Computed values

| Crystal | Space group | Case | experiment | Theory | Result |
|---|---|---|---|---|---|
| SnGeC6 | P-42m | - | - | DFT-PBE | frequency of the lowest Γ-point optical mode (negative values denote imaginary frequencies) 205.4 cm^-1 |
| SnGe5N8 | R-3m | P = 4 GPa | - | HSE06@PBE | computed E_g 2.95 eV |
| AuPdSn2 | P-3m1 | - | - | vdW-DF-cx | V/N 21.6 Å³/atom |
| HfTiCN | P3m1 | - | - | PET-MAD-S 1.6 (machine-learned potential) | B_0 235 GPa |
| NaCuCl2 | P3m1 | - | - | PBE+SOC | CBM effective mass 0.33 mₑ |
| Sc2C | P-3m1 | - | - | DFT (LDA) | density of states within about 0.2 eV of the Fermi energy 0.918 states/eV per atom; average v_F 2.081 10⁵ m/s |
| RhCu2Al6 | C2/m | ε_[100] = +2%, uniaxial | - | DFT-PBE | longest Al–neighbour distance in the first coordination sphere 3.068 Å; mean strain normal to the load axis -0.567 % |
| Mg2FeH6 | Fm-3m | - | volume 7.38 Å³/atom (diffraction) | DFT-PBE | V/N 7.3 Å³/atom |